Relaxed structures from a DFT study of vanadium (V, which isn't a vacancy) on Sb's site in Sb2Se3 (Pnma)

They can include metastable forms and reference structures, such as a clean host or a free molecule. Learned potentials proposed many of the starting structures, and made any amorphous part.

A periodic cell (Sb23Se36V, charge +2), relaxed in r2SCAN+rVV10 with forces of up to 0.13 eV/Å left:
60
Lattice="0 0 -11.609 0 -11.9659 0 -12.0115 0 0" pbc="T T T"
Sb -4.299 -4.963 -11.155
Sb -4.324 -8.96 -11.145
Sb -4.306 -0.967 -11.144
Se -10.553 -5.007 -10.968
Se -10.851 -0.712 -10.768
Se -10.754 -9.291 -10.74
Se -6.685 -8.954 -10.073
Se -6.657 -4.977 -10.057
Se -6.672 -0.996 -10.076
Sb -11.722 -7.038 -9.534
Sb -11.737 -2.953 -9.518
Se -3.465 -10.947 -9.371
Se -3.464 -6.978 -9.358
Se -3.449 -2.968 -9.364
V -11.141 -10.986 -9.129
Se -9.464 -2.994 -8.151
Se -9.156 -11.003 -8.075
Se -9.453 -6.996 -8.146
Sb -5.595 -10.931 -7.756
Sb -5.618 -6.95 -7.787
Sb -5.61 -2.95 -7.789
Se -0.399 -9.256 -7.651
Se -0.412 -0.727 -7.64
Se -0.572 -5.005 -7.429
Se -4.472 -8.94 -6.375
Se -4.497 -4.948 -6.395
Se -4.466 -0.951 -6.385
Sb -10.191 -5.006 -6.336
Sb -10.196 -8.885 -6.235
Sb -10.204 -1.119 -6.237
Sb -1.714 -10.956 -5.417
Sb -1.755 -6.92 -5.402
Sb -1.768 -3.07 -5.382
Se -7.606 -7.036 -5.179
Se -7.602 -2.99 -5.197
Se -7.572 -10.998 -5.108
Se -11.296 -7.016 -4.517
Se -11.315 -2.977 -4.486
Se -11.333 -10.977 -4.396
Sb -6.478 -5.009 -3.798
Sb -6.446 -1.022 -3.762
Sb -6.441 -9.001 -3.75
Se -2.466 -8.923 -3.653
Se -2.483 -1.034 -3.663
Se -2.369 -4.999 -3.634
Se -8.631 -8.967 -2.192
Se -8.622 -4.974 -2.211
Se -8.628 -1.012 -2.191
Sb -0.389 -9.034 -1.98
Sb -0.375 -0.948 -2.039
Sb -0.127 -4.985 -1.729
Se -5.458 -10.965 -1.463
Se -5.443 -6.945 -1.486
Se -5.432 -3.009 -1.467
Se -1.727 -10.983 -0.84
Se -1.533 -6.961 -0.664
Se -1.529 -2.991 -0.706
Sb -7.837 -10.976 -0.413
Sb -7.803 -6.977 -0.398
Sb -7.797 -2.994 -0.384

A periodic cell (Sb23Se36V, charge +2, atomic moments summing to 1.6 μB), relaxed in r2SCAN+rVV10 with forces of up to 0.14 eV/Å left:
60
Lattice="0 0 -11.609 0 -11.9659 0 -12.0115 0 0" pbc="T T T"
Sb -4.303 -4.957 -11.151
Sb -4.33 -8.956 -11.142
Sb -4.321 -0.965 -11.142
Se -10.532 -5.017 -10.993
Se -10.773 -9.289 -10.786
Se -10.87 -0.732 -10.792
Se -6.693 -8.948 -10.066
Se -6.671 -4.972 -10.062
Se -6.687 -0.981 -10.071
Sb -11.737 -7.095 -9.605
Sb -11.768 -2.939 -9.594
Se -3.464 -10.941 -9.369
Se -3.47 -6.97 -9.359
Se -3.471 -2.962 -9.359
V -11.199 -10.992 -9.073
Se -9.511 -3.013 -8.157
Se -9.167 -10.99 -8.06
Se -9.492 -6.986 -8.146
Sb -5.629 -6.953 -7.773
Sb -5.638 -2.946 -7.769
Sb -5.603 -10.932 -7.737
Se -0.439 -9.226 -7.588
Se -0.463 -0.772 -7.593
Se -0.624 -5.006 -7.336
Se -4.455 -8.935 -6.383
Se -4.487 -4.937 -6.406
Se -4.453 -0.956 -6.389
Sb -10.22 -5.006 -6.34
Sb -10.229 -1.117 -6.26
Sb -10.207 -8.897 -6.247
Sb -1.697 -10.969 -5.418
Sb -1.714 -6.907 -5.385
Sb -1.745 -3.091 -5.373
Se -7.581 -7.025 -5.181
Se -7.587 -2.984 -5.193
Se -7.544 -10.989 -5.117
Se -11.285 -7.034 -4.458
Se -11.327 -10.983 -4.37
Se -11.312 -2.966 -4.445
Sb -6.402 -8.994 -3.761
Sb -6.437 -5 -3.82
Sb -6.411 -1.014 -3.775
Se -2.454 -8.96 -3.629
Se -2.385 -5.004 -3.622
Se -2.482 -1.02 -3.638
Se -8.609 -8.96 -2.216
Se -8.593 -4.972 -2.229
Se -8.612 -1.004 -2.212
Sb -0.343 -0.959 -2.076
Sb -0.342 -9.017 -2.014
Sb -0.124 -4.986 -1.743
Se -5.464 -10.962 -1.468
Se -5.432 -6.947 -1.489
Se -5.423 -3.001 -1.469
Se -1.652 -10.974 -0.805
Se -1.529 -6.965 -0.691
Se -1.52 -2.993 -0.716
Sb -7.851 -10.97 -0.431
Sb -7.798 -6.969 -0.406
Sb -7.797 -2.995 -0.398

A periodic cell (Sb23Se36V, atomic moments summing to 1.8 μB), relaxed in r2SCAN+rVV10 with forces of up to 0.14 eV/Å left:
60
Lattice="0 0 -11.609 0 -11.9659 0 -12.0115 0 0" pbc="T T T"
Sb -4.3 -8.937 -11.155
Sb -4.288 -4.941 -11.138
Sb -4.297 -0.946 -11.142
Se -10.52 -5.013 -11.044
Se -10.619 -9.147 -10.908
Se -10.789 -0.846 -10.884
Se -6.665 -8.948 -10.072
Se -6.656 -4.955 -10.063
Se -6.665 -0.978 -10.068
Sb -11.68 -7.084 -9.682
Sb -11.7 -2.967 -9.586
Se -3.483 -10.933 -9.354
V -11.43 -10.991 -9.283
Se -3.473 -6.954 -9.346
Se -3.47 -2.954 -9.342
Se -9.323 -11.028 -8.062
Se -9.482 -7 -8.138
Se -9.473 -3.034 -8.132
Sb -5.634 -6.934 -7.769
Sb -5.63 -2.925 -7.761
Sb -5.634 -10.915 -7.745
Se -0.509 -9.209 -7.612
Se -0.467 -0.857 -7.516
Se -0.625 -5.005 -7.323
Sb -10.215 -9.019 -6.366
Se -4.47 -8.923 -6.396
Se -4.482 -4.931 -6.403
Se -4.47 -0.935 -6.387
Sb -10.252 -5.056 -6.28
Sb -10.165 -1.064 -6.297
Sb -1.692 -10.999 -5.404
Sb -1.733 -6.959 -5.361
Sb -1.707 -3.064 -5.389
Se -7.563 -7.003 -5.159
Se -7.559 -2.996 -5.162
Se -7.533 -10.976 -5.115
Se -11.328 -10.991 -4.372
Se -11.317 -7.056 -4.448
Se -11.329 -2.994 -4.404
Sb -6.385 -8.981 -3.76
Sb -6.4 -5.003 -3.799
Sb -6.405 -1.014 -3.758
Se -2.47 -8.975 -3.607
Se -2.439 -5.012 -3.628
Se -2.504 -1.016 -3.618
Se -8.566 -8.952 -2.208
Se -8.563 -4.97 -2.225
Se -8.588 -0.984 -2.2
Sb -0.379 -0.949 -1.997
Sb -0.351 -9.02 -1.93
Sb -0.221 -4.971 -1.871
Se -5.408 -6.945 -1.468
Se -5.42 -2.976 -1.452
Se -5.434 -10.947 -1.449
Se -1.645 -10.964 -0.683
Se -1.557 -6.946 -0.688
Se -1.572 -3.009 -0.711
Sb -7.826 -10.948 -0.389
Sb -7.792 -6.966 -0.395
Sb -7.804 -2.986 -0.393

A periodic cell (Sb23Se36V, atomic moments summing to 3.2 μB), relaxed in r2SCAN+rVV10 with forces of up to 0.16 eV/Å left:
60
Lattice="0 0 -11.609 0 -11.9659 0 -12.0115 0 0" pbc="T T T"
Sb -4.287 -8.945 -11.135
Sb -4.291 -4.943 -11.146
Sb -4.282 -0.937 -11.131
Se -10.465 -5.017 -11.046
Se -10.544 -9.007 -10.943
Se -10.558 -0.995 -10.946
Se -6.666 -8.945 -10.08
Se -6.653 -4.957 -10.077
Se -6.665 -0.982 -10.086
Sb -11.692 -7.027 -9.681
Sb -11.695 -2.982 -9.693
V -11.709 -10.98 -9.63
Se -3.52 -10.937 -9.315
Se -3.465 -6.958 -9.342
Se -3.46 -2.959 -9.346
Se -9.516 -10.991 -8.201
Se -9.511 -6.948 -8.11
Se -9.52 -3.07 -8.126
Sb -5.631 -6.936 -7.762
Sb -5.625 -2.933 -7.76
Sb -5.705 -10.917 -7.742
Se -0.596 -9.13 -7.565
Se -0.601 -0.877 -7.579
Se -0.706 -4.997 -7.221
Sb -10.271 -0.959 -6.475
Sb -10.266 -9.056 -6.448
Se -4.489 -8.938 -6.393
Se -4.462 -4.93 -6.404
Se -4.49 -0.924 -6.387
Sb -10.315 -5.021 -6.222
Sb -1.703 -10.981 -5.294
Sb -1.687 -7.007 -5.348
Sb -1.704 -3.015 -5.316
Se -7.567 -7.003 -5.175
Se -7.564 -3.011 -5.181
Se -7.574 -10.99 -5.146
Se -11.286 -10.999 -4.403
Se -11.308 -7.067 -4.351
Se -11.332 -2.957 -4.309
Sb -6.389 -8.988 -3.815
Sb -6.392 -4.999 -3.819
Sb -6.389 -1.02 -3.816
Se -2.452 -5.023 -3.594
Se -2.44 -9.055 -3.487
Se -2.461 -0.951 -3.483
Se -8.558 -8.965 -2.234
Se -8.555 -4.974 -2.248
Se -8.56 -0.983 -2.235
Sb -0.232 -5.005 -1.979
Sb -0.276 -0.988 -1.855
Sb -0.269 -9.029 -1.796
Se -5.397 -10.953 -1.469
Se -5.383 -6.963 -1.479
Se -5.389 -2.977 -1.48
Se -1.536 -6.967 -0.681
Se -1.536 -3.028 -0.705
Sb -7.782 -10.966 -0.423
Sb -7.778 -6.984 -0.432
Sb -7.784 -2.975 -0.428
Se -1.413 -10.982 -0.321

A periodic cell (Sb23Se36V, charge -2, atomic moments summing to 3 μB), relaxed in r2SCAN+rVV10 with forces of up to 0.16 eV/Å left:
60
Lattice="0 0 -11.609 0 -11.9659 0 -12.0115 0 0" pbc="T T T"
Sb -4.31 -8.97 -11.154
Sb -4.229 -4.963 -11.191
Sb -4.311 -0.954 -11.156
Se -10.478 -5.011 -11.121
Se -10.543 -1 -10.972
Se -10.536 -9.009 -10.95
Se -6.7 -8.964 -10.107
Se -6.66 -4.979 -10.111
Se -6.696 -0.995 -10.112
V -11.642 -10.987 -9.577
Sb -11.71 -7.014 -9.638
Sb -11.709 -2.969 -9.645
Se -3.501 -6.967 -9.364
Se -3.486 -2.971 -9.369
Se -3.572 -10.951 -9.322
Se -9.434 -10.987 -8.205
Se -9.511 -3.115 -8.163
Se -9.502 -6.893 -8.15
Sb -5.682 -6.938 -7.804
Sb -5.662 -2.948 -7.791
Sb -5.753 -10.932 -7.742
Se -0.529 -9.118 -7.684
Se -0.538 -0.873 -7.702
Se -0.72 -4.98 -7.207
Sb -10.232 -9.074 -6.469
Sb -10.244 -0.96 -6.485
Se -4.522 -8.94 -6.431
Se -4.491 -4.943 -6.448
Se -4.508 -0.943 -6.426
Sb -10.325 -5.026 -6.216
Sb -1.771 -10.966 -5.222
Se -7.569 -7.006 -5.177
Sb -1.706 -6.989 -5.234
Se -7.564 -3.02 -5.185
Sb -1.697 -3.031 -5.239
Se -7.561 -11.001 -5.141
Se -11.281 -10.989 -4.565
Se -11.304 -7.088 -4.374
Se -11.316 -2.916 -4.344
Sb -6.377 -8.992 -3.812
Sb -6.368 -5.015 -3.835
Sb -6.37 -1.04 -3.815
Se -2.499 -5.001 -3.558
Se -2.423 -9.064 -3.452
Se -2.445 -0.875 -3.434
Se -8.558 -8.971 -2.252
Se -8.538 -4.982 -2.265
Se -8.559 -1.004 -2.26
Sb -0.21 -4.975 -1.794
Sb -0.172 -0.8 -1.715
Sb -0.138 -9.17 -1.639
Se -5.425 -10.962 -1.487
Se -5.382 -6.968 -1.499
Se -5.393 -2.984 -1.494
Se -1.56 -2.989 -0.7
Se -1.565 -6.91 -0.639
Sb -7.836 -10.981 -0.452
Sb -7.783 -6.959 -0.42
Sb -7.792 -3.012 -0.42
Se -1.459 -10.971 -0.159

A periodic cell (Sb23Se36V, charge -4), relaxed in r2SCAN+rVV10:
60
Lattice="0 0 -11.609 0 -11.9659 0 -12.0115 0 0" pbc="T T T"
Sb -4.401 -9.11 -11.375
Sb -4.308 -1.01 -11.24
Se -10.441 -8.64 -11.095
Se -10.404 -1.398 -11.05
Sb -4.265 -5.068 -10.985
Se -10.67 -5.04 -10.936
V -10.583 -11.042 -10.709
Se -6.709 -9.013 -10.133
Se -6.686 -1.009 -10.059
Se -6.722 -5 -9.979
Sb -0.142 -3.051 -9.886
Sb -11.843 -6.979 -9.566
Se -3.499 -10.98 -9.431
Se -3.546 -2.985 -9.275
Se -3.532 -6.962 -9.242
Se -9.736 -11.016 -8.477
Se -9.622 -3.004 -8.174
Se -9.523 -6.973 -8.126
Sb -5.607 -10.933 -7.796
Sb -5.77 -2.915 -7.815
Sb -5.711 -6.95 -7.741
Se -0.74 -9.084 -7.364
Se -0.673 -4.935 -7.258
Se -0.784 -0.939 -7.236
Sb -10.339 -1.077 -6.453
Sb -10.343 -9.02 -6.413
Se -4.466 -8.958 -6.385
Sb -10.217 -4.958 -6.38
Se -4.599 -4.939 -6.359
Se -4.496 -0.943 -6.407
Sb -1.735 -6.975 -5.478
Sb -1.676 -2.953 -5.331
Sb -1.671 -10.917 -5.203
Se -7.573 -10.999 -5.135
Se -7.582 -7.062 -5.105
Se -7.598 -2.989 -5.118
Se -11.24 -7.106 -4.624
Se -11.254 -2.94 -4.428
Se -11.289 -10.905 -4.278
Sb -6.447 -5.024 -3.809
Sb -6.339 -9.08 -3.723
Sb -6.39 -1.006 -3.743
Se -2.365 -5.057 -3.567
Se -2.393 -8.781 -3.469
Se -2.43 -0.98 -3.43
Se -8.577 -8.996 -2.229
Se -8.623 -4.992 -2.203
Se -8.613 -1.026 -2.243
Sb -0.13 -8.339 -1.99
Sb -0.214 -1.008 -1.879
Sb -0.224 -5.348 -1.84
Se -4.989 -10.968 -1.63
Se -5.419 -6.967 -1.492
Se -5.379 -3.009 -1.528
Se -1.656 -2.764 -0.496
Sb -8.173 -11.015 -0.359
Sb -7.818 -7.053 -0.391
Sb -7.754 -2.981 -0.408
Se -0.772 -10.961 -0.259
Se -1.784 -6.824 -0.308

A periodic cell (Sb23Se36V, charge -4, atomic moments summing to 2 μB), relaxed in r2SCAN+rVV10:
60
Lattice="0 0 -11.609 0 -11.9659 0 -12.0115 0 0" pbc="T T T"
Se -1.477 -11.097 -11.607
Sb -4.294 -4.875 -11.231
Sb -4.073 -0.864 -11.172
Sb -4.299 -8.909 -11.142
Se -10.383 -5.117 -10.97
Se -10.503 -1.06 -10.98
Se -10.497 -9.004 -10.828
Se -6.697 -8.923 -10.1
Se -6.641 -4.95 -10.107
Se -6.617 -0.965 -10.131
Sb -11.788 -2.951 -9.675
V -11.643 -11.067 -9.595
Sb -11.772 -7.098 -9.434
Se -3.614 -10.897 -9.261
Se -3.543 -6.937 -9.329
Se -3.501 -2.919 -9.335
Se -9.43 -11.037 -8.237
Se -9.522 -3.111 -8.183
Se -9.499 -6.931 -8.096
Sb -5.721 -2.87 -7.865
Sb -5.856 -10.922 -7.82
Se -0.527 -9.232 -7.777
Sb -5.751 -6.874 -7.802
Se -0.558 -0.906 -7.768
Se -0.744 -4.95 -7.313
Se -4.567 -4.914 -6.477
Sb -10.294 -1.006 -6.485
Sb -10.245 -9.143 -6.444
Se -4.621 -8.991 -6.431
Se -4.592 -0.923 -6.434
Sb -10.356 -4.998 -6.248
Sb -1.884 -7.06 -5.284
Sb -1.762 -3.164 -5.265
Se -7.608 -6.938 -5.213
Se -7.631 -2.958 -5.203
Se -7.641 -10.951 -5.14
Sb -1.869 -10.983 -5.103
Se -11.393 -7.139 -4.618
Se -11.341 -11.016 -4.544
Se -11.368 -2.931 -4.434
Sb -6.299 -9.018 -4.037
Sb -6.369 -4.967 -3.983
Sb -6.375 -1.034 -3.912
Se -2.472 -5.106 -3.586
Se -2.494 -8.981 -3.487
Se -2.553 -0.916 -3.404
Se -8.507 -8.954 -2.273
Se -8.506 -4.946 -2.282
Se -8.509 -0.972 -2.231
Sb -11.642 -8.492 -1.572
Sb -11.702 -5.548 -1.593
Se -5.36 -10.926 -1.477
Se -5.35 -6.914 -1.487
Se -5.351 -2.93 -1.482
Sb -0.338 -0.905 -1.535
Se -1.558 -2.959 -0.607
Sb -7.784 -6.954 -0.519
Se -1.608 -7.035 -0.523
Sb -7.737 -10.948 -0.423
Sb -7.744 -2.916 -0.407

A periodic cell (Sb23Se36V, charge -3, atomic moments summing to 2.5 μB), relaxed in r2SCAN+rVV10 with forces of up to 0.11 eV/Å left:
60
Lattice="0 0 -11.609 0 -11.9659 0 -12.0115 0 0" pbc="T T T"
Sb -4.302 -8.953 -11.152
Sb -4.087 -4.954 -11.237
Sb -4.308 -0.945 -11.157
Se -10.471 -5.017 -11.111
Se -10.475 -9.079 -10.89
Se -10.469 -0.976 -10.923
Se -6.693 -8.949 -10.105
Se -6.615 -4.962 -10.148
Se -6.698 -0.983 -10.118
Sb -11.761 -7.012 -9.645
Sb -11.747 -2.976 -9.644
V -11.613 -11.015 -9.502
Se -3.504 -2.958 -9.351
Se -3.613 -10.942 -9.293
Se -3.523 -6.957 -9.341
Se -9.388 -11.007 -8.182
Se -9.506 -6.912 -8.192
Se -9.499 -3.093 -8.205
Sb -5.741 -6.909 -7.865
Sb -5.819 -10.918 -7.76
Sb -5.714 -2.949 -7.842
Se -0.529 -9.136 -7.745
Se -0.531 -0.896 -7.727
Se -0.733 -4.974 -7.294
Sb -10.246 -9.062 -6.485
Se -4.597 -8.92 -6.451
Se -4.548 -4.931 -6.476
Sb -10.246 -0.986 -6.471
Se -4.573 -0.939 -6.437
Sb -10.368 -5.024 -6.255
Sb -1.857 -10.968 -5.234
Se -7.607 -6.994 -5.17
Sb -1.753 -7.026 -5.222
Se -7.599 -3.011 -5.172
Sb -1.723 -3.014 -5.216
Se -7.579 -10.995 -5.134
Se -11.32 -10.985 -4.664
Se -11.315 -7.083 -4.464
Se -11.315 -2.94 -4.399
Sb -6.356 -8.975 -3.859
Sb -6.369 -5.007 -3.86
Sb -6.337 -1.034 -3.868
Se -2.533 -5.021 -3.58
Se -2.432 -9.065 -3.491
Se -2.414 -0.868 -3.452
Se -8.552 -8.954 -2.269
Se -8.524 -4.969 -2.259
Se -8.541 -0.986 -2.275
Sb -0.287 -4.993 -1.644
Sb -11.924 -0.586 -1.58
Se -5.412 -10.943 -1.493
Sb -11.879 -9.511 -1.499
Se -5.366 -6.958 -1.505
Se -5.371 -2.969 -1.503
Se -1.622 -3.032 -0.624
Sb -7.841 -10.957 -0.507
Se -1.637 -6.88 -0.524
Sb -7.755 -6.913 -0.41
Sb -7.759 -3.003 -0.413
Se -1.484 -11.03 0

A periodic cell (Sb23Se36V, charge -1, atomic moments summing to 2.5 μB), relaxed in r2SCAN+rVV10 with forces of up to 0.13 eV/Å left:
60
Lattice="0 0 -11.609 0 -11.9659 0 -12.0115 0 0" pbc="T T T"
Sb -4.301 -4.949 -11.154
Sb -4.299 -8.953 -11.147
Se -10.487 -5.03 -11.098
Sb -4.296 -0.95 -11.138
Se -10.549 -9.003 -10.959
Se -10.576 -1.018 -10.973
Se -6.684 -8.951 -10.093
Se -6.667 -4.972 -10.094
Se -6.685 -0.988 -10.096
Sb -11.674 -2.995 -9.662
V -11.658 -10.986 -9.597
Sb -11.66 -7.027 -9.643
Se -3.48 -6.961 -9.354
Se -3.547 -10.942 -9.326
Se -3.482 -2.964 -9.349
Se -9.478 -10.994 -8.184
Se -9.491 -6.931 -8.112
Se -9.499 -3.1 -8.138
Sb -5.644 -6.935 -7.769
Sb -5.65 -2.936 -7.761
Sb -5.722 -10.918 -7.74
Se -0.544 -9.128 -7.583
Se -0.55 -0.872 -7.611
Se -0.688 -4.999 -7.215
Sb -10.231 -0.98 -6.463
Sb -10.221 -9.089 -6.426
Se -4.494 -8.936 -6.407
Se -4.471 -4.931 -6.419
Se -4.498 -0.932 -6.405
Sb -10.299 -5.032 -6.211
Sb -1.721 -10.971 -5.277
Sb -1.69 -6.991 -5.322
Sb -1.703 -3 -5.288
Se -7.562 -7.003 -5.174
Se -7.558 -3.012 -5.174
Se -7.564 -10.989 -5.137
Se -11.284 -11.001 -4.462
Se -11.319 -7.058 -4.343
Se -11.333 -2.953 -4.319
Sb -6.384 -8.985 -3.8
Sb -6.384 -5.008 -3.815
Sb -6.381 -1.025 -3.807
Se -2.48 -4.999 -3.591
Se -2.451 -9.05 -3.492
Se -2.466 -0.929 -3.482
Se -8.556 -4.978 -2.26
Se -8.563 -8.969 -2.24
Se -8.559 -0.988 -2.239
Sb -0.221 -4.978 -1.977
Sb -0.249 -9.009 -1.765
Sb -0.253 -0.962 -1.792
Se -5.412 -10.956 -1.468
Se -5.402 -6.961 -1.484
Se -5.405 -2.978 -1.482
Se -1.545 -6.951 -0.701
Se -1.552 -3.007 -0.712
Sb -7.801 -10.962 -0.411
Sb -7.803 -6.978 -0.429
Sb -7.804 -2.982 -0.426
Se -1.422 -10.966 -0.3

A periodic cell (Sb23Se36V, charge +1, atomic moments summing to 1 μB), relaxed in r2SCAN+rVV10 with forces of up to 0.16 eV/Å left:
60
Lattice="0 0 -11.609 0 -11.9659 0 -12.0115 0 0" pbc="T T T"
Sb -4.321 -8.94 -11.146
Sb -4.285 -4.937 -11.144
Sb -4.311 -0.943 -11.148
Se -10.516 -5.034 -11.007
Se -10.742 -9.305 -10.795
Se -10.824 -0.748 -10.791
Se -6.685 -8.93 -10.074
Se -6.657 -4.954 -10.067
Se -6.678 -0.973 -10.075
Sb -11.715 -7.11 -9.62
Sb -11.735 -2.958 -9.597
Se -3.469 -10.925 -9.369
Se -3.463 -6.955 -9.355
Se -3.454 -2.945 -9.356
V -11.168 -11.01 -9.086
Se -9.478 -7.021 -8.139
Se -9.486 -3.027 -8.146
Se -9.152 -11.002 -8.045
Sb -5.606 -10.909 -7.756
Sb -5.624 -6.93 -7.787
Sb -5.621 -2.925 -7.782
Se -0.443 -9.248 -7.601
Se -0.448 -0.788 -7.595
Se -0.6 -5.019 -7.354
Se -4.471 -8.916 -6.388
Se -4.489 -4.922 -6.402
Se -4.465 -0.93 -6.393
Sb -10.21 -5.043 -6.334
Sb -10.219 -1.15 -6.251
Sb -10.223 -8.933 -6.244
Sb -1.712 -10.99 -5.424
Sb -1.738 -6.931 -5.409
Sb -1.746 -3.101 -5.404
Se -7.58 -7.012 -5.174
Se -7.582 -2.968 -5.189
Se -7.548 -10.976 -5.101
Se -11.305 -7.045 -4.478
Se -11.315 -2.988 -4.459
Se -11.344 -10.998 -4.369
Sb -6.446 -4.991 -3.804
Sb -6.427 -1.003 -3.751
Sb -6.416 -8.981 -3.744
Se -2.489 -1.061 -3.654
Se -2.47 -8.945 -3.65
Se -2.384 -5.01 -3.636
Se -8.613 -8.946 -2.201
Se -8.595 -4.953 -2.222
Se -8.619 -0.989 -2.197
Sb -0.393 -9.052 -1.993
Sb -0.387 -0.951 -2.038
Sb -0.149 -4.995 -1.771
Se -5.457 -10.942 -1.451
Se -5.425 -6.923 -1.484
Se -5.425 -2.983 -1.458
Se -1.729 -10.99 -0.819
Se -1.536 -6.963 -0.68
Se -1.528 -3.013 -0.694
Sb -7.85 -10.95 -0.409
Sb -7.793 -6.949 -0.402
Sb -7.799 -2.974 -0.385

A periodic cell (Sb23Se36V, charge +1, atomic moments summing to 2.5 μB), relaxed in r2SCAN+rVV10:
60
Lattice="0 0 -11.609 0 -11.9659 0 -12.0115 0 0" pbc="T T T"
Sb -4.295 -8.949 -11.16
Sb -4.295 -4.951 -11.157
Sb -4.289 -0.962 -11.138
Se -10.525 -5 -11.021
Se -10.645 -9.149 -10.866
Se -10.87 -0.811 -10.849
Se -6.66 -8.964 -10.079
Se -6.662 -4.971 -10.074
Se -6.656 -0.977 -10.069
Sb -11.708 -7.064 -9.669
Sb -11.74 -2.966 -9.578
Se -3.47 -10.942 -9.362
Se -3.471 -6.966 -9.364
Se -3.467 -2.968 -9.354
V -11.465 -10.963 -9.232
Se -9.333 -11.019 -8.069
Se -9.485 -6.971 -8.142
Se -9.507 -3.013 -8.136
Sb -5.627 -6.956 -7.766
Sb -5.635 -2.942 -7.765
Sb -5.625 -10.929 -7.736
Se -0.525 -9.183 -7.584
Se -0.489 -0.84 -7.502
Se -0.658 -4.992 -7.301
Sb -10.214 -8.984 -6.37
Se -4.452 -8.934 -6.39
Se -4.476 -4.943 -6.409
Se -4.462 -0.954 -6.393
Sb -10.264 -5.033 -6.292
Sb -10.181 -1.032 -6.293
Sb -1.69 -10.985 -5.393
Sb -1.727 -3.068 -5.371
Sb -1.718 -6.943 -5.33
Se -7.56 -7.016 -5.175
Se -7.564 -3.009 -5.183
Se -7.53 -10.984 -5.139
Se -11.318 -10.975 -4.363
Se -11.3 -7.049 -4.426
Se -11.341 -2.981 -4.391
Sb -6.383 -8.992 -3.772
Sb -6.403 -5.008 -3.814
Sb -6.404 -1.022 -3.782
Se -2.448 -8.989 -3.57
Se -2.439 -5.013 -3.601
Se -2.511 -0.985 -3.603
Se -8.573 -8.971 -2.222
Se -8.561 -4.985 -2.225
Se -8.587 -0.997 -2.216
Sb -0.336 -0.971 -2.077
Sb -0.292 -8.98 -1.954
Sb -0.195 -4.965 -1.849
Se -5.445 -10.969 -1.468
Se -5.415 -6.962 -1.476
Se -5.419 -2.99 -1.467
Se -1.538 -10.955 -0.678
Se -1.536 -6.948 -0.685
Se -1.552 -2.992 -0.737
Sb -7.827 -10.969 -0.409
Sb -7.792 -6.996 -0.396
Sb -7.799 -3.009 -0.403

A periodic cell (Sb23Se36V, charge +2), relaxed in r2SCAN+rVV10 with forces of up to 0.10 eV/Å left:
60
Lattice="0 0 -11.609 0 -11.9659 0 -12.0115 0 0" pbc="T T T"
Sb -4.303 -4.973 -11.234
Sb -4.18 -8.925 -11.117
Sb -4.181 -1.022 -11.087
Se -10.444 -9.004 -10.981
Se -10.494 -5.028 -11.01
Se -10.468 -1.05 -10.978
Se -6.742 -9.239 -10.453
Se -6.742 -0.719 -10.432
Se -6.696 -5.004 -10.151
Sb -11.656 -10.993 -9.656
Sb -11.657 -7.018 -9.649
Sb -11.682 -3.018 -9.65
Se -3.491 -10.967 -9.299
Se -3.564 -7.036 -9.335
Se -3.592 -2.94 -9.312
Se -9.518 -10.978 -8.037
Se -9.52 -6.982 -8.038
Se -9.539 -3.009 -8.045
Sb -5.715 -10.946 -7.765
Sb -5.766 -6.979 -7.747
Sb -5.805 -2.984 -7.738
Se -0.67 -8.962 -7.285
Se -0.673 -4.983 -7.267
Se -0.675 -0.996 -7.292
Se -4.543 -4.971 -6.531
Se -4.529 -8.96 -6.395
Se -4.565 -0.978 -6.396
Sb -10.307 -8.989 -6.252
Sb -10.312 -1.01 -6.253
Sb -10.304 -4.995 -6.242
Sb -1.746 -6.961 -5.355
Sb -1.75 -2.968 -5.358
Sb -1.737 -10.947 -5.341
Se -7.587 -10.983 -5.195
Se -7.563 -7.014 -5.091
Se -7.583 -2.992 -5.125
Se -11.377 -10.968 -4.294
Se -11.402 -6.963 -4.278
Se -11.399 -3.002 -4.289
Sb -6.317 -9.016 -3.912
Sb -6.33 -0.992 -3.937
Sb -6.372 -4.991 -3.709
Se -2.583 -4.966 -3.559
Se -2.494 -8.96 -3.54
Se -2.503 -0.978 -3.542
Se -8.549 -4.973 -2.213
Se -8.297 -9.302 -2.012
Sb -0.339 -8.934 -1.968
Sb -0.44 -4.957 -1.985
Sb -0.348 -0.969 -1.959
Se -8.304 -0.694 -1.989
Se -5.138 -10.988 -1.725
Se -5.314 -6.962 -1.49
Se -5.324 -3.011 -1.489
V -7.103 -10.977 -0.67
Se -1.502 -10.923 -0.593
Se -1.578 -6.969 -0.597
Se -1.588 -2.918 -0.594
Sb -7.714 -7.027 -0.435
Sb -7.715 -2.952 -0.431
